Formula	Symmetry	System	Method	Remark	Result	experiment
NbSe2	-	As substituting for Se in a sheet, under -0.75% of biaxial strain in its plane, 4.17% As	DFT-LDA	-	separation of the outermost nuclei along the surface normal 3.481 Å; mean dopant-site bond length (CN = 3) 2.580 Å; relative variation of the area per atom 0.000 %	-
ordered Cd<sub>0.5</sub>Hg<sub>0.5</sub>Te	P3m1	-	DFT (r2SCAN)	-	length of lattice vector a 4.640 Å; unit-cell parameter c 7.606 Å; calculated density 6.653 g cm⁻³; mean nearest-neighbor separation 2.843 Å; separation of the closest pair of atoms 2.839 Å	-
LiBGeO<sub>4</sub>	I-4	Li-site Mg (Mg<sub>Li</sub>), -1.2% biaxial strain in the (001) plane, 1/8 doping	DFT (PBEsol)	-	length of lattice vector a 4.456 Å; unit-cell parameter c 7.048 Å; mean dopant-site bond length (CN = 4) 1.977 Å; per-atom volume change ΔV/V<sub>0</sub> 0.915 %	-
PtZrSb<sub>2</sub>Br<sub>2</sub>	Pm	free-standing 2D crystal, 2-layer slab	r²SCAN+rVV10	doubtful: the cells may differ in a second way, such as a distortion that only some of them made, so their differences needn't come from the stated change	electronic density of states near the Fermi level (within about 0.2 eV) 0.510 states/eV per atom	-
MgCdTe2	R3m	(11-20) surface, 11.6 Å film	PBE+D3	-	electron affinity (EA) 3.80 eV	-
Na4PdPtAs4	C2/m	-	DFT (PBE)	-	formation energy -0.44 eV/atom	-
RhMnS4	P21/c	-	DFT (PBEsol)	-	length of lattice vector a 5.498 Å; b-axis length 5.493 Å; unit-cell parameter c 5.498 Å; calculated density 5.722 g cm⁻³; mean nearest-neighbor separation 2.237 Å; lattice angle β of the conventional cell 90.44 deg	-
ZrHf<sub>5</sub>N<sub>6</sub>	C2/m	(100)-oriented surface, film thickness 13.5 Å	rev-vdW-DF2	doubtful: it includes the strain energy of another functional's geometry	surface formation energy 1.89 J/m²	-
GaLiCs<sub>2</sub>Cl<sub>6</sub>	R-3m	-	DFT (PBEsol)	-	formation energy -1.73 eV/atom	-
calcium chromite spinel	-	-	DFT (PBEsol)	-	calculated density 4.275 g cm⁻³; mean nearest-neighbor separation 2.029 Å; length of lattice vector a 8.647 Å; mean nearest-neighbour (NN) distance of calcium for a coordination number of 4 2.167 Å	CaCr2O4 (phase not stated): density = 4.8 g/cm³ (pycnometry)
WZ aluminum arsenide	-	neutral Al interstitial (Al<sub>i</sub>), 48-atom host supercell, As-rich regime	DFT-LDA	-	E<sub>f</sub> 3.73 eV	-
Sc<sub>4</sub>Al<sub>2</sub>YN<sub>7</sub>	C2/m	-	DFT (PBEsol)	-	electron effective mass 0.28 m_0	-
SnHf<sub>3</sub>Se<sub>8</sub>	P-3m1	free-standing 2D crystal, 2-layer slab	PBE+D3(BJ)	-	mean nearest-neighbor separation 2.681 Å; separation of the outermost nuclei along the surface normal 9.346 Å; average spacing between neighboring layers 6.144 Å	-
KNaTe	Pnma	(001) surface, 4.6 Å film	DFT (r2SCAN)	-	electron affinity (EA) 0.93 eV	-
NiCoMn<sub>2</sub>	P4/mmm	-	MACE-MPA-0 (machine-learned potential)	-	C<sub>44</sub> 127.5 GPa; Hill-averaged Poisson ratio 0.281; polycrystalline longitudinal sound velocity 5.941 km s⁻¹; polycrystalline shear wave velocity 3.280 km s⁻¹; Θ<sub>D</sub> (elastic) 471.8 K	-
VMo3	Cmmm	(010) surface, 6.6 Å film	DFT (PBEsol)	-	electron work function 4.83 eV	-
Sr₂CaAsBr₃	P4/mmm	-	DFT (PBEsol)	-	polycrystalline longitudinal sound velocity 3.995 km s⁻¹; polycrystalline shear wave velocity 2.332 km s⁻¹; Θ<sub>D</sub> (elastic) 242.1 K	-
chalcopyrite silver gallium sulfide	I-42d	-	revPBE	doubtful: it includes the strain energy of another functional's geometry	formation energy -0.44 eV/atom	formation enthalpy = -302.8 kJ/mol (298 K, EMF)
ordered Ga<sub>0.5</sub>Al<sub>0.5</sub>P	R3m	-	PET-OMat-S+D3(BJ) (machine-learned potential)	-	cell volume per atom 20.2 Å3/atom	-
ordered WS<sub>0.75</sub>Se<sub>1.25</sub>	P3m1	neutral W monovacancy (V<sub>W</sub>) (site 1 of 4), periodic cell with 36 atoms	PBE+D3(BJ)	-	mean outward NN displacement Δr around the defect -0.081 Å; maximum displacement of a host atom from its unrelaxed position 0.084 Å	-
InZnScO<sub>4</sub>	R3m	-	MACE-MPA-0 (machine-learned potential)	-	Hill shear modulus 50.07 GPa; VRH Young's modulus 133.6 GPa; C<sub>11</sub> 218.6 GPa; C<sub>12</sub> 130.8 GPa; C<sub>13</sub> 79.54 GPa; C<sub>33</sub> 204.5 GPa	-
aluminum nitride (AlN)	F-43m	-	HSE06@PBE	-	computed bandgap 4.59 eV	band gap = 5.4 eV (zincblende, 0 K)
GaInNAs	R3m	(11-20)-oriented surface, film thickness 5.7 Å	DFT-LDA	-	electron affinity (EA) 4.91 eV	-
lithium tantalate (LiTaO<sub>3</sub>)	C2/m	-	DFT (PBE)	doubtful: it includes the strain energy of another functional's geometry	formation energy -2.74 eV/atom	LiTaO3 (rhombohedral, R3c): formation enthalpy = -1416 kJ/mol (powder, 298 K, oxide melt solution calorimetry with thermochemical cycle)
ordered AlP<sub>0.8</sub>As<sub>0.2</sub>	Cm	neutral P monovacancy (V<sub>P</sub>) (site 1 of 2), 30-site supercell, all Δμ = 0 relative to the elemental phases	PBE+D3	doubtful: it includes the strain energy of another functional's geometry	E<sub>f</sub> 4.28 eV	-
Cd₄SSeTe₂	#160	neutral selenium monovacancy, relative to the pure elements, supercell of 32 atoms	PBE+D4	-	E<sub>f</sub> 2.64 eV	-
Al<sub>5</sub>Co	P2/m	neutral Al on the Co site (Al<sub>Co</sub>), periodic cell with 36 atoms	DFT (r2SCAN)	-	electronic density of states near the Fermi level (within about 0.4 eV) 0.370 states/eV per atom	-
ordered Sc<sub>0.5</sub>Al<sub>0.5</sub>N	R3m	neutral N monovacancy (V<sub>N</sub>) (next to 1 Al and 3 Sc), periodic cell with 28 atoms	DFT-LDA	-	mean outward NN displacement Δr around the defect -0.018 Å; maximum displacement of a host atom from its unrelaxed position 0.057 Å	-
CoNiCuAl	I-4m2	-	DFT (r2SCAN)	-	electronic density of states near the Fermi level (within about 0.4 eV) 0.740 states/eV per atom; spin polarisation in the vicinity of the Fermi level -52.93 %; maximum atom-resolved spin moment 1.555 μB	-
AuScSi	P-6m2	Au-site In (In<sub>Au</sub>), 1/8 substitution	DFT (r2SCAN)	-	length of lattice vector a 4.251 Å; unit-cell parameter c 6.946 Å; mean dopant-site bond length (CN = 3) 2.630 Å; per-atom volume change ΔV/V<sub>0</sub> 2.272 %	-
MoNbS<sub>3</sub>Se	Cm	-	PBE+D3(BJ)	-	length of lattice vector a 12.02 Å; b-axis length 3.264 Å; unit-cell parameter c 5.658 Å; calculated density 5.509 g cm⁻³; mean nearest-neighbor separation 2.436 Å; lattice angle β of the conventional cell 98.64 deg	-
Nb<sub>2</sub>TaNa<sub>3</sub>O<sub>9</sub>	Amm2	-	MACE-MPA-0+D3(BJ) (machine-learned potential)	-	cell volume per atom 12.7 Å3/atom	-